Calculated properties

Within r2SCAN, tetragonal YTi2N3 (I4/mmm, No. 139) (at 1.5 GPa) is found to have a cell parameter a of 3.184 angstrom, a length of lattice vector c of 13.27 angstrom, a calculated density of 5.598 g cm⁻³, a mean nearest-neighbor separation of 2.083 angstrom, a minimum distance from Y to its nearest neighbors of 2.251 angstrom and a first-shell Y bond distance (max.) of 2.342 angstrom.

Within PBEsol, monoclinic NiV2O6 (C2/m, No. 12) is found to have a cell parameter a of 9.631 angstrom, a b-axis lattice constant of 3.226 angstrom, a length of lattice vector c of 7.111 angstrom, a calculated density of 3.857 g cm⁻³, a mean nearest-neighbor separation of 1.720 angstrom and a lattice angle β of the conventional cell of 91.14 deg.

rhombohedral BeHg3TeS3 (R3m, No. 160) was studied in HSE06, where its cell parameter a equals 8.143 angstrom, its length of lattice vector c equals 10.32 angstrom, its calculated density equals 7.018 g cm⁻³ and its mean nearest-neighbor separation equals 2.309 angstrom.

tetragonal TiGeO4 (I-4m2, No. 119) ((001) in-plane biaxial strain of +1%) was studied in r2SCAN, where its cell parameter a equals 3.745 angstrom, its length of lattice vector c equals 9.521 angstrom, its calculated density equals 4.587 g cm⁻³, its mean nearest-neighbor separation equals 1.900 angstrom, its minimum distance from Ti to its nearest neighbors equals 1.939 angstrom and its first-shell Ti bond distance (max.) equals 1.998 angstrom.

Within PBEsol, Cu2InGaSe4 (I-4) is found to have a cell parameter a of 5.668 angstrom, a length of lattice vector c of 11.37 angstrom, a calculated density of 5.708 g cm⁻³ and a mean nearest-neighbor separation of 2.423 angstrom.

TiNbAl2 (P4/mmm) was studied in r2SCAN, where its cell parameter a equals 3.984 angstrom, its length of lattice vector c equals 4.103 angstrom, its calculated density equals 4.966 g cm⁻³ and its mean nearest-neighbor separation equals 2.817 angstrom.

Within r2SCAN, monoclinic NaAlSe2 (C2, No. 5) is found to have a cell parameter a of 6.006 angstrom, a b-axis lattice constant of 14.17 angstrom, a length of lattice vector c of 6.938 angstrom, a calculated density of 2.339 g cm⁻³, a mean nearest-neighbor separation of 2.530 angstrom and a lattice angle β of the conventional cell of 90.20 deg.

In the lab, unstrained MgSiO3 (phase not stated) shows a density of 3.18 g/cm³ (given as specific gravity). MgSiO3 post-perovskite (Cmcm, No. 63) (uniaxial [010] strain of -1%) was studied in r2SCAN, where its cell parameter a equals 2.686 angstrom, its b-axis lattice constant equals 9.002 angstrom, its length of lattice vector c equals 6.671 angstrom, its calculated density equals 4.135 g cm⁻³, its mean nearest-neighbor separation equals 1.841 angstrom and its minimum distance from Si to its nearest neighbors equals 1.792 angstrom.

Within r2SCAN, rhombohedral Ga4Al3P3Sb4 (R3m, No. 160) is found to have a cell parameter a of 4.146 angstrom, a length of lattice vector c of 71.23 angstrom, a calculated density of 4.416 g cm⁻³ and a mean nearest-neighbor separation of 2.474 angstrom.

Within r2SCAN, tetragonal Ti2NiAu (P4mm, No. 99) is found to have a cell parameter a of 3.165 angstrom, a length of lattice vector c of 6.026 angstrom, a calculated density of 9.665 g cm⁻³, a mean nearest-neighbor separation of 2.620 angstrom, a minimum distance from Ti to its nearest neighbors of 2.525 angstrom and a first-shell Ti bond distance (max.) of 3.258 angstrom.

rhombohedral Hf2V3Pt (R-3m, No. 166) (uniaxial [0001] strain of +0.75%) was studied in r2SCAN, where its cell parameter a equals 5.068 angstrom, its length of lattice vector c equals 13.19 angstrom, its calculated density equals 11.97 g cm⁻³, its mean nearest-neighbor separation equals 2.699 angstrom, its minimum distance from Hf to its nearest neighbors equals 2.977 angstrom and its first-shell Hf bond distance (max.) equals 3.302 angstrom.

orthorhombic Ca2ZnNi2 (Immm, No. 71) was studied in r2SCAN, where its cell parameter a equals 4.127 angstrom, its b-axis lattice constant equals 5.242 angstrom, its length of lattice vector c equals 8.744 angstrom, its calculated density equals 4.616 g cm⁻³, its mean nearest-neighbor separation equals 2.666 angstrom and its minimum distance from Zn to its nearest neighbors equals 2.462 angstrom.

As measured, unstrained Zr2InN (MAX phase, P63/mmc) has a = 3.27, c = 14.83 Å. As measured, unstrained Zr2InN (hexagonal, P63/mmc) has a density of 7.53 g/cm³ (X-ray density). Within r2SCAN, hexagonal Zr2InN (P6_3/mmc, No. 194) ((0001) in-plane biaxial strain of -0.75%) is found to have a cell parameter a of 3.267 angstrom, a length of lattice vector c of 14.99 angstrom, a calculated density of 7.461 g cm⁻³, a mean nearest-neighbor separation of 2.482 angstrom, a minimum distance from N to its nearest neighbors of 2.269 angstrom and a first-shell N bond distance (max.) of 2.269 angstrom.

Within r2SCAN, tetragonal MgNi2In (P4/mmm, No. 123) is found to have a cell parameter a of 4.252 angstrom, a length of lattice vector c of 3.180 angstrom, a calculated density of 7.410 g cm⁻³ and a mean nearest-neighbor separation of 2.655 angstrom.

Measurements on InNbO4 (P2/c) find a = 4.843, b = 5.771, c = 5.149 Å (powder X-ray diffraction at ambient conditions, on the paper's own axes). Within HSE06, monoclinic InNbO4 (at 8 GPa) is found to have a cell parameter a of 4.800 angstrom, a b-axis lattice constant of 5.688 angstrom, a length of lattice vector c of 5.073 angstrom, a calculated density of 6.517 g cm⁻³, a mean nearest-neighbor separation of 1.929 angstrom and a minimum distance from O to its nearest neighbors of 1.860 angstrom.

In experiments on Mo2C (phase not stated), the density is 8.82 g/cm³ (pycnometry). rhombohedral Mo2C (R-3m, No. 166) was studied in r2SCAN, where its cell parameter a equals 2.978 angstrom, its length of lattice vector c equals 14.49 angstrom, its calculated density equals 9.126 g cm⁻³ and its mean nearest-neighbor separation equals 2.115 angstrom.